Computed values

[Tersoff (force field)] SiGe in #166, +1.5% biaxial strain in the (0001) plane: volume = 21.8 A^3/atom
[DFT (PBE)] Ga2AsSb in P3m1 (remark: doubtful: it includes the strain energy of another functional's geometry): formation energy = -0.21 eV/atom
[r2SCAN meta-GGA] Pt2Pd4GeSi2 in Amm2: DOS within ~0.2 eV of EF = 0.204 states/eV per atom
[DFT (PBE)] Ni2InSb in #123: average vF = 4.918 10⁵ m/s
[r2SCAN meta-GGA] CuAu-ordered copper indium diselenide (remark: without LO-TO splitting): highest-frequency Γ mode without LO–TO splitting = 208 cm⁻¹; vs experimental value: CuInSe2 (I-42d): highest zone-centre phonon = 212 cm⁻¹ (unpolarised far-infrared reflectivity)
[r2SCAN meta-GGA] BaSrHfTiO6 in #47, +1% biaxial strain in the (100) plane (remark: doubtful): hole effective mass mh* harmonically averaged over directions = 1.342 m_0
[DFT (PBE)] Zr2NbRu3Si3 in Amm2, -1% uniaxial strain along [010]: DOS within ~0.2 eV of EF = 0.596 states/eV per atom
[SevenNet-l3i5 (machine-learned potential)] MgZnGe2O6 in #146, -1.6% uniaxial strain along [11-20]: volume = 10.2 A^3/atom
[DFT (PBEsol)] Pb2TiNbO6 in #123: volume = 12.6 A^3/atom
[PET-MAD-S 1.6 (machine-learned potential)] MoSiC2 in #156, +3% biaxial strain in the (10-10) plane: elastic strain energy = 26.07 meV/atom, mean in-plane stress (negative in compression) = 11.86 GPa
[PET-OMat-S (machine-learned potential)] SnGe2Si3N8 in #12, +3.6% uniaxial strain along [100]: volume = 10.1 A^3/atom
[DFT (PBE)] RuWO5 in #51: calculated band gap = 0.00 eV
[DFT (PBEsol)] antiperovskite Na3OCl, +1% biaxial strain in the (111) plane: lowest ω_opt(Γ) (< 0 if imaginary) = 67.48 cm⁻¹, one-third of the trace of the high-frequency dielectric tensor = 2.935, orientationally averaged refractive index in the long-wavelength limit = 1.713, birefringence Δn (ne − no) = -0.001
[DFT-LDA] CaMgH4 in #11 (remark: doubtful: it relaxed to a cell whose proportions differ from the given one's by over 8%): volume = 9.9 A^3/atom
[DFT (PBEsol)] wurtzite-derived magnesium germanium nitride: conduction-band effective mass = 0.24 m_0
[HSE06@PBE] α-sodium carbonate, +4.5% biaxial strain in the (0001) plane: calculated Eg (direct) = 4.903 eV
[MACE-MPA-0 (machine-learned potential)] NiC3P4 in I-42m: Voigt–Reuss–Hill shear modulus = 27.60 GPa, polycrystalline Young's modulus (Hill) = 76.91 GPa, single-crystal elastic constant C11 = 160.8 GPa, single-crystal elastic constant C12 = 103.2 GPa, single-crystal elastic constant C13 = 101.7 GPa, single-crystal elastic constant C33 = 148.8 GPa
[PET-OMat-S (machine-learned potential)] SnGe7Si4 in #8, -1.5% biaxial strain in the (010) plane: elastic strain energy = 4.992 meV/atom, mean in-plane stress (negative in compression) = -2.267 GPa
[SevenNet-0 (machine-learned potential)] HfZrCN in P2/m, started as P2/m (form 2): formation energy = -1.40 eV/atom
[DFT (PBE)] ScGaO3 in #12, -1.2% biaxial strain in the (010) plane: a = 12.82 angstrom, unit cell dimension b = 3.222 angstrom, c-axis lattice parameter = 5.941 angstrom, mass per unit volume = 4.508 g cm⁻³, mean nearest-neighbor separation = 1.901 angstrom, minimum distance from Ga to its nearest neighbors = 1.847 angstrom
[DFT (PBEsol)] CdZnO2 in #8, +1.12% shear strain between [010] and [100]: elastic strain energy = 0.058 meV/atom, τ_shear = 0.248 GPa
[DFT (PBE)] Na2BaMgPNO8 in #143, +3.6% uniaxial strain along [11-20]: c-axis lattice parameter = 7.230 angstrom, mass per unit volume = 3.634 g cm⁻³, mean nearest-neighbor separation = 1.732 angstrom, minimum distance from N to its nearest neighbors = 1.320 angstrom, longest N bond length in the first coordination shell = 1.450 angstrom, mean transverse normal strain = -1.031 %
[DFT (PBE)] Zn4Sn2SiGeN8 in #1, -2% biaxial strain in the (001) plane: a = 5.244 angstrom, unit cell dimension b = 5.545 angstrom, c-axis lattice parameter = 6.698 angstrom, mass per unit volume = 6.068 g cm⁻³, mean nearest-neighbor separation = 1.898 angstrom, minimum distance from Zn to its nearest neighbors = 2.019 angstrom
[HSE06@PBE] GeSi3O8 in #12, -2.4% biaxial strain in the (001) plane: calculated band gap = 6.48 eV
[AM05] Mg2Zn3O5 in #8, -1% biaxial strain in the (001) plane (remark: doubtful): hole effective mass mh* harmonically averaged over directions = 0.749 m_0
[HSE06@PBE] InGaAl2O6 in R3, +1.5% uniaxial strain along [11-20]: calculated Eg (direct) = 4.713 eV
[DFT (PBEsol)] Sn3S2Se in #164, on the lattice of Pb3S2Se: single-crystal elastic constant C44 = 37.96 GPa, Poisson's ratio (Hill) = 0.222, polycrystalline longitudinal elastic wave velocity vl = 3.917 km s⁻¹, transverse sound velocity vt of the polycrystalline aggregate = 2.342 km s⁻¹, Debye characteristic temperature from elastic data = 258.6 K
[PET-OMat-S (machine-learned potential)] YPtCu4 in F-43m: formation energy = -0.39 eV/atom
[PBE+U] Ge2Mn3O8 in #14: a = 6.123 angstrom, unit cell dimension b = 5.089 angstrom, c-axis lattice parameter = 10.37 angstrom, conventional-cell β = 90.40 degrees
[r2SCAN meta-GGA] Y3In2N5 in #166: lowest ω_opt(Γ) (< 0 if imaginary) = 71.04 cm⁻¹
[r2SCAN meta-GGA] CsRb2CrO3 in P213: net magnetization = 0.43 Bohr magnetons per atom
[DFT (PBE)] NiSnO3 (nickel stannate) in #148: volume = 11.5 A^3/atom